Calculated properties

Within DFT (PBEsol), AuK3O2 (space group Ibam) is found to have a mean electron effective mass of 1.07 electron masses. Within HISS, RhW2Ta3 (space group P4/mmm) is found to have a density of states within about 0.4 eV of the Fermi level of 0.457 states/eV per atom. Within r2SCAN meta-GGA, In3Al2NAs4 (space group R3m) is found to have a density of 5.067 g/cm³, a mean distance to the nearest neighbour of 2.363 Å, a lattice constant a of 4.044 Å, a lattice constant c of 49.42 Å and a mean distance from the As site to its 4 nearest neighbours of 2.533 Å. Within DFT (PBEsol), BiBaK (space group F-43m) (remark: doubtful) is found to have a mean electronic relative permittivity of 6.865 and a long-wavelength refractive index (mean over directions) of 2.620. Within r2SCAN meta-GGA, TaAlPt3 (space group Cmcm) is found to have a density of 16.77 g/cm³, a mean distance to the nearest neighbour of 2.636 Å, a lattice constant a of 4.702 Å, a lattice constant b of 14.24 Å, a lattice constant c of 4.694 Å and a mean distance from the Pt site to its first shell of neighbours of 2.887 Å. Within HSE06 hybrid DFT, Ge2Sn2Si3C (space group Amm2) is found to have a formation energy of 0.4 eV per atom. MoAs2 (space group C2/m) (at 20 GPa) was studied in r2SCAN+rVV10, where its density of states within about 0.2 eV of the Fermi level equals 0.247 states/eV per atom. Mg2Y2Cu2As3P (space group Cm) was studied in r2SCAN meta-GGA, where its density equals 5.030 g/cm³, its mean distance to the nearest neighbour equals 2.585 Å, its lattice constant a equals 15.37 Å, its lattice constant b equals 4.132 Å, its lattice constant c equals 7.154 Å and its β of the conventional cell equals 117.7 °. Within HSE06 hybrid DFT, Mn2N (space group P6_3/mmc) (+2.4% biaxial strain in the (0001) plane) is found to have a density of states within about 0.2 eV of the Fermi level of 0.468 states/eV per atom, an energy relative to the unstrained cell of 21.16 meV/atom and a mean in-plane stress, positive in tension of 15.06 GPa. Na4SeS (space group P4/mmm) was studied in evGW0@r2SCAN, where its theoretical band gap equals 4.3 eV. Within MACE-MPA-0 (machine-learned potential), Ca3Cu2Ga (space group P4/mmm) is found to have a volume of 23 Å³ per atom. Within DFT (PBEsol), FeGaAl (space group I4mm) is found to have a lattice constant a of 3.013 Å, a lattice constant c of 8.250 Å, a density of 6.763 g/cm³, a mean distance to the nearest neighbour of 2.490 Å and a mean distance from Ga to its 14 nearest neighbours of 2.712 Å. Within PET-OMat-S+D3(BJ) (machine-learned potential), bulk Janus 3R-MoSSe (-1.5% biaxial strain in the (0001) plane) is found to have a volume of 18 Å³ per atom. Within PET-MAD-S 1.6 (machine-learned potential), AgAuPdY (space group I-4m2) is found to have a lowest optical phonon at the zone centre (negative if imaginary) of 95.19 cm⁻¹. Hf4BN3 (space group Pm-3m) was studied in HSE06 hybrid DFT, where its theoretical band gap equals 0.0 eV. Sr2BaO3 (space group Cmcm) was studied in rigid-ion Morse (force field), where its bulk modulus equals 65 GPa. Within r2SCAN meta-GGA, TaW5Li4 (space group Cmmm) is found to have a formation energy of 0.6 eV per atom. AuKF4 (space group I4/mcm) was studied in DFT-LDA, where its formation energy equals -2.0 eV per atom. B2 PdMn (space group Pm-3m) (-1% biaxial strain in the (110) plane) was studied in PET-OMat-S (machine-learned potential) (remark: not the ground state), where its lowest optical phonon at the zone centre (negative if imaginary) equals 191.9 cm⁻¹. Within DFT (PBEsol), Ti2TaZr (space group Fm-3m) is found to have a formation energy of 0.1 eV per atom. LiSbTe2 (space group R-3m) was studied in DFT (PBEsol) (remark: doubtful), where its static dielectric constant equals 98. Within HSE06 hybrid DFT, Rb2SeCl4IBr (space group I4mm) is found to have a theoretical band gap of 2.4 eV. Within r2SCAN meta-GGA, Tl3IBr2 (space group Immm) is found to have a volume of 40 Å³ per atom. CuTiHf (space group P4/nmm) was studied in MACE-MPA-0 (machine-learned potential), where its shear modulus (Hill average) equals 47.36 GPa, its Young's modulus (Hill average) equals 124.8 GPa, its elastic constant C11 equals 180.8 GPa, its elastic constant C12 equals 66.24 GPa, its elastic constant C13 equals 99.46 GPa and its elastic constant C33 equals 133.4 GPa. Within DFT (PBEsol), Cd2Mg4TeSe5 (space group P1) is found to have a bulk modulus of 46 GPa. Within PET-MAD-S 1.6 (machine-learned potential), Ag2MgSiSe4 (space group I-4) (remark: without LO-TO splitting) is found to have a highest zone-center phonon frequency of 388 cm⁻¹. Within DFT (PBEsol), AlZn2PdPt2Ti3 (space group Amm2) is found to have a bulk modulus of 172 GPa. beta-SrCN2 (+1.8% shear strain between [11-20] and [0001]) was studied in HSE06 hybrid DFT, where its theoretical smallest direct gap equals 5.367 eV, its energy relative to the unstrained cell equals -0.010 meV/atom and its shear stress equals 0.143 GPa. When Ge (Fd-3m) is measured, the volume is 22.64 Å³/atom (298 K, diffraction). Within r2SCAN meta-GGA, Ge (space group Ia-3) is found to have a volume of 21 Å³ per atom. Bi3SbGe2O10 (space group P1) was studied in DFT (PBEsol), where its shear modulus (Hill average) equals 41.32 GPa, its Young's modulus (Hill average) equals 102.1 GPa, its highest zone-centre vibration of the computed cell equals 806.7 cm⁻¹, its energy of mixing from Bi2GeO5 and Sb2GeO5 in the Cmc21 structure equals 1.648 meV/atom, its Poisson's ratio (Hill average) equals 0.235 and its longitudinal speed of sound in a polycrystal equals 3.958 km/s. MgY2HfO6 (space group R3) was studied in HSE06 hybrid DFT, where its theoretical band gap equals 6.4 eV. Within HSE06 hybrid DFT, YTiNO2 (space group I212121) is found to have a volume of 11 Å³ per atom.